First-principles data

Cu2Ga2STe3 in C2, +1% biaxial strain in the (001) plane
functional: PBEsol
remark: without LO-TO splitting
highest-frequency Γ mode without LO–TO splitting: 297 1/cm

Mo2AsP in Pmn21
functional: PBEsol
remark: without LO-TO splitting
highest-frequency Γ mode without LO–TO splitting: 398 1/cm

CrCo2 in P63/mmc
functional: HSE06
remark: without LO-TO splitting
highest-frequency Γ mode without LO–TO splitting: 336 1/cm

ScPtAgIn intermetallic in F-43m
functional: BEEF-vdW
remark: without LO-TO splitting
highest-frequency Γ mode without LO–TO splitting: 194 1/cm

Ni$_{2}$AuIn intermetallic in P4/mmm
functional: HSE06
remark: without LO-TO splitting
highest-frequency Γ mode without LO–TO splitting: 219 1/cm

LiNbO3-type magnesium titanate
functional: PBEsol
remark: without LO-TO splitting
highest-frequency Γ mode without LO–TO splitting: 780 1/cm
experiment: MgTiO3 (R-3): highest zone-centre phonon = 714 cm⁻¹ (powder, 293 K, Raman spectroscopy)

MgGa$_{2}$SiN$_{4}$ in I-42m, (001)-plane biaxial strain: -1.5%
functional: PBEsol
remark: without LO-TO splitting
highest-frequency Γ mode without LO–TO splitting: 805 1/cm

Ca$_{2}$In$_{2}$S$_{5}$ (calcium indium sulfide) in P-3m1, (0001)-plane biaxial strain: +1.6%
functional: vdW-DF2
remark: without LO-TO splitting
highest-frequency Γ mode without LO–TO splitting: 361 1/cm

CrMo$_{2}$Os$_{6}$Si$_{3}$ (chromium molybdenum osmium silicide) in Immm, fixed CrMo$_{2}$Fe$_{6}$Si$_{3}$ cell
functional: r2SCAN
remark: doubtful: it relaxed to a cell whose proportions differ from the given one's by over 8%; without LO-TO splitting
highest-frequency Γ mode without LO–TO splitting: 422 1/cm

HfPtGa in P-6m2
functional: r2SCAN
remark: without LO-TO splitting
highest-frequency Γ mode without LO–TO splitting: 230 1/cm

In$_{2}$Ga$_{2}$Se$_{3}$Te in Cm
functional: SevenNet-0+D3(BJ) (machine-learned potential)
remark: without LO-TO splitting
highest-frequency Γ mode without LO–TO splitting: 254 1/cm

ZrS in I41md
functional: HSE06
remark: without LO-TO splitting
highest-frequency Γ mode without LO–TO splitting: 346 1/cm

Sr4Ti3O10 in I4/mmm, +1% biaxial strain in the (001) plane, other dimensions held
functional: PBEsol
remark: without LO-TO splitting
highest-frequency Γ mode without LO–TO splitting: 725 1/cm

In$_{7}$P$_{3}$As$_{3}$Sb in R3m
functional: PET-MAD-S 1.6 (machine-learned potential)
remark: without LO-TO splitting
highest-frequency Γ mode without LO–TO splitting: 324 1/cm

CdI2-type silicon disulfide, uniaxial [11-20] strain of +1%
functional: BEEF-vdW
remark: without LO-TO splitting
highest-frequency Γ mode without LO–TO splitting: 559 1/cm
experiment: unstrained SiS2 (bulk chain structure of edge-sharing tetrahedra, Ibam): highest zone-centre phonon = 630 cm⁻¹ (Raman)

HgZn4Te5 in P3m1
functional: r2SCAN
remark: without LO-TO splitting
highest-frequency Γ mode without LO–TO splitting: 199 1/cm

Zn$_{2}$ScSn intermetallic in P4/mmm
functional: SOGGA
remark: without LO-TO splitting
highest-frequency Γ mode without LO–TO splitting: 265 1/cm

W$_{4}$SeTe$_{7}$ in Cm, uniaxial [001] strain of +0.8%
functional: r2SCAN+rVV10
remark: without LO-TO splitting
highest-frequency Γ mode without LO–TO splitting: 263 1/cm

Li$_{2}$TlSbBr$_{6}$ in R-3
functional: GAM
remark: without LO-TO splitting
highest-frequency Γ mode without LO–TO splitting: 224 1/cm

CsRb$_{2}$MgBr$_{5}$ (cesium rubidium magnesium bromide) in Immm
functional: r2SCAN
remark: without LO-TO splitting
highest-frequency Γ mode without LO–TO splitting: 227 1/cm

HfTiRuZn intermetallic in I4/mmm
functional: PBEsol
remark: without LO-TO splitting
highest-frequency Γ mode without LO–TO splitting: 251 1/cm

Pt3Zn2Sb in P-3m1
functional: PBEsol
remark: without LO-TO splitting
highest-frequency Γ mode without LO–TO splitting: 203 1/cm

Cu$_{2}$SnTe$_{3}$ (copper tin telluride) in Imm2, at 4.5 GPa
functional: PET-OMat-S (machine-learned potential)
remark: without LO-TO splitting
highest-frequency Γ mode without LO–TO splitting: 206 1/cm

K$_{2}$SbO$_{3}$F in I4mm
functional: r2SCAN
remark: without LO-TO splitting
highest-frequency Γ mode without LO–TO splitting: 706 1/cm

Rb2NaInI4 in P2/m, -0.75% biaxial strain in the (100) plane
functional: r2SCAN
remark: without LO-TO splitting
highest-frequency Γ mode without LO–TO splitting: 113 1/cm

CdAgBi intermetallic in P6$_{3}$mc
functional: HSE06
remark: without LO-TO splitting
highest-frequency Γ mode without LO–TO splitting: 111 1/cm

Cu$_{2}$HgSnSe$_{2}$Te$_{2}$ in Fmm2, uniaxial [010] strain of +0.5%
functional: r2SCAN
remark: without LO-TO splitting
highest-frequency Γ mode without LO–TO splitting: 207 1/cm

MgCdZn$_{2}$O$_{4}$ (magnesium cadmium zinc oxide) in P-42m
functional: PBEsol
remark: without LO-TO splitting
highest-frequency Γ mode without LO–TO splitting: 513 1/cm

TiTa2W3 in Amm2
functional: PBEsol
remark: without LO-TO splitting
highest-frequency Γ mode without LO–TO splitting: 273 1/cm

CaMgO$_{2}$ (calcium magnesium oxide) in Pmmn, (001)-plane biaxial strain: +1.6%
functional: PBEsol
remark: without LO-TO splitting
highest-frequency Γ mode without LO–TO splitting: 519 1/cm

spinel MgV2O4 in Fd-3m
functional: MACE-MPA-0 (machine-learned potential)
remark: not the ground state; without LO-TO splitting
highest-frequency Γ mode without LO–TO splitting: 574 1/cm

Ta$_{2}$Si (ditantalum silicide) in I4/mcm, uniaxial [100] strain of +2.4%, laterally clamped
functional: PBEsol
remark: without LO-TO splitting
highest-frequency Γ mode without LO–TO splitting: 431 1/cm